Calculated properties

We ran DFT-PBEsol on a Ge-on-Si substitution (11-fold site) in Ti2Pd3Si2 in R3m, rhombohedral (dopant: Ge, 12.5%) and found that its near-Fermi-level density of states (DOS, window half-width ≈ 0.4 eV) is 0.476 states/eV per atom. When Pt6Li3Pd in Pm, monoclinic is calculated with DFT-PBEsol, the near-Fermi-level density of states (DOS, window half-width ≈ 0.4 eV) is 0.702 states/eV per atom and the E_mix (ref. Pt3Pd2 and Pt3Li2, both R-3m) is -10.39 meV atom⁻¹. We ran DFT (LDA) on HfTa3C4 in Pm-3m, cubic (remark: doubtful) and found that its near-Fermi-level density of states (DOS, window half-width ≈ 0.4 eV) is 0.315 states/eV per atom. When Al3InN2P2 in R3m is calculated with DFT (LDA), the near-Fermi-level density of states (DOS, window half-width ≈ 0.4 eV) is 0.091 states/eV per atom and the E_mix (ref. Al2NP and In2NP, both R3m) is 9.866 meV atom⁻¹. When neutral O at an interstitial site in ZrTa4C5 in I4/m, tetragonal (30-atom supercell) is calculated with DFT-PBEsol, the near-Fermi-level density of states (DOS, window half-width ≈ 0.4 eV) is 0.279 states/eV per atom. When a F-on-S substitution in NbWS2Se2 in P-6m2, hexagonal (1 of 8 replaced) is calculated with r2SCAN+D3(BJ), the near-Fermi-level density of states (DOS, window half-width ≈ 0.4 eV) is 0.320 states/eV per atom. We ran DFT (LDA) on neutral N at an interstitial site in BaCaAu2Si2 in Pmm2, orthorhombic (24-atom supercell) and found that its near-Fermi-level density of states (DOS, window half-width ≈ 0.4 eV) is 0.494 states/eV per atom. When neutral interstitial Si in α-ZrSi in Pnma, orthorhombic (32-atom supercell) is calculated with DFT-PBE, the near-Fermi-level density of states (DOS, window half-width ≈ 0.4 eV) is 0.346 states/eV per atom. When Pt3PdSi4 in Pm is calculated with DFT (r2SCAN), the near-Fermi-level density of states (DOS, window half-width ≈ 0.4 eV) is 0.226 states/eV per atom. We ran PBE+D3(BJ) on a Sb-on-W substitution in WVS2Se2 in P3m1, trigonal (1 of 4 replaced) and found that its near-Fermi-level density of states (DOS, window half-width ≈ 0.4 eV) is 0.464 states/eV per atom, its spin polarization near the Fermi level is -16.49 %, its total magnetic moment per cell is 2.504 Bohr magnetons and its largest atomic spin magnetic moment is 0.619 Bohr magnetons. When S substituting for P (3-fold site) in Al5BN4P2 in P3m1 (1 in 8) is calculated with PBE+D3, the near-Fermi-level density of states (DOS, window half-width ≈ 0.4 eV) is 0.158 states/eV per atom. When a neutral Mo-on-Hf antisite in cubic Laves phase HfMo2 (24-atom supercell) is calculated with DFT-PBEsol, the near-Fermi-level density of states (DOS, window half-width ≈ 0.4 eV) is 0.638 states/eV per atom. When Ti2CrN3 in P-3m1, trigonal is calculated with WC, the near-Fermi-level density of states (DOS, window half-width ≈ 0.4 eV) is 0.475 states/eV per atom, the spin polarization near the Fermi level is 8.40 % and the largest atomic spin magnetic moment is 2.084 Bohr magnetons. When a Nb-on-Ti substitution in TiMoS4 in P-6m2, hexagonal (1 of 4 replaced) is calculated with GFN1-xTB (tight binding) (remark: doubtful: it relaxed to a cell whose proportions differ from the given one's by over 8%), the near-Fermi-level density of states (DOS, window half-width ≈ 0.4 eV) is 0.404 states/eV per atom. We ran TPSS on Ta2SiC in P4/mmm and found that its near-Fermi-level density of states (DOS, window half-width ≈ 0.4 eV) is 0.458 states/eV per atom. We ran DFT-PBEsol on VCoSi in Pnma, orthorhombic and found that its near-Fermi-level density of states (DOS, window half-width ≈ 0.4 eV) is 0.745 states/eV per atom. We ran DFT (r2SCAN) on a B-on-C substitution (next to 3 Nb and 3 Ti) in TiNb3Al2C2 in P3m1, trigonal (1 of 8 replaced) and found that its near-Fermi-level density of states (DOS, window half-width ≈ 0.4 eV) is 0.334 states/eV per atom. We ran DFT-PBE on Fe2P in P4/nmm, tetragonal and found that its near-Fermi-level density of states (DOS, window half-width ≈ 0.4 eV) is 0.938 states/eV per atom, its spin polarization near the Fermi level is -53.55 % and its largest atomic spin magnetic moment is 1.776 Bohr magnetons. Experimentally, Fe2P (P-62m) has an ordered moment of 1.7 μB (single crystal, for Fe, 77 K, polarized neutron diffraction at liquid-nitrogen temperature). We ran r2SCAN+D3(BJ) on Sb substituting for Te in 1T-ZrTe2 in P-3m1 (1 in 18) and found that its near-Fermi-level density of states (DOS, window half-width ≈ 0.4 eV) is 0.252 states/eV per atom. We ran RPBE on hexagonal Pd2Ge in P-62m, hexagonal and found that its near-Fermi-level density of states (DOS, window half-width ≈ 0.4 eV) is 0.237 states/eV per atom. When a neutral vacancy on the Sn sublattice in TiSnSe4 in P-3m1, trigonal (24-atom supercell) is calculated with PBE+D3(BJ), the near-Fermi-level density of states (DOS, window half-width ≈ 0.4 eV) is 0.330 states/eV per atom. We ran TPSS on HfTi2C3 in P-3m1, trigonal and found that its near-Fermi-level density of states (DOS, window half-width ≈ 0.4 eV) is 0.154 states/eV per atom. When a Pb-on-Ge substitution (next to 6 Ni and 2 Si) in PdNi7Ge4Si4 in Pm, monoclinic (dopant: Pb, 12.5%) is calculated with DFT (r2SCAN), the near-Fermi-level density of states (DOS, window half-width ≈ 0.4 eV) is 0.305 states/eV per atom. When NbZrTi2Si4 in Pm, monoclinic is calculated with DFT (LDA), the near-Fermi-level density of states (DOS, window half-width ≈ 0.4 eV) is 0.438 states/eV per atom. When a N-on-C substitution in Zr2InC MAX phase (1 of 8 replaced) is calculated with DFT-PBEsol, the near-Fermi-level density of states (DOS, window half-width ≈ 0.4 eV) is 0.325 states/eV per atom. We ran DFT (r2SCAN) on an O-on-N substitution (site 3 of 4) in TaW2N3 in P-6m2, hexagonal (dopant: O, 16.7%) and found that its near-Fermi-level density of states (DOS, window half-width ≈ 0.4 eV) is 0.355 states/eV per atom. We ran BLYP on a (100)-oriented surface of TiGeSi in Fdd2, orthorhombic (film thickness 6.1 Å) and found that its near-Fermi-level density of states (DOS, window half-width ≈ 0.4 eV) is 0.797 states/eV per atom. When Sn substituting for Ni (site 2 of 2) in MgNi4S8 in R-3m (1 in 8) is calculated with DFT-PBEsol (remark: doubtful), the near-Fermi-level density of states (DOS, window half-width ≈ 0.4 eV) is 0.505 states/eV per atom and the spin polarization near the Fermi level is 5.09 %. When neutral interstitial Ta in TaSnS2 in P6_3/mmc, hexagonal (32-atom supercell) is calculated with PW91, the near-Fermi-level density of states (DOS, window half-width ≈ 0.4 eV) is 0.265 states/eV per atom. We ran rSCAN on a neutral Zr-on-Al antisite in Zr4Al3 in Cmmm (28-atom cell) and found that its near-Fermi-level density of states (DOS, window half-width ≈ 0.4 eV) is 0.691 states/eV per atom. When As substituting for Si (next to 4 Hf and 4 Si) in HfSi2 in C2/c (1 in 20) is calculated with DFT-PBEsol, the near-Fermi-level density of states (DOS, window half-width ≈ 0.4 eV) is 0.289 states/eV per atom. We ran DFT (r2SCAN) on N substituting for C (next to 4 Hf and 2 Ti) in Hf3TiC4 in Pm-3m (1 in 16) and found that its near-Fermi-level density of states (DOS, window half-width ≈ 0.4 eV) is 0.137 states/eV per atom.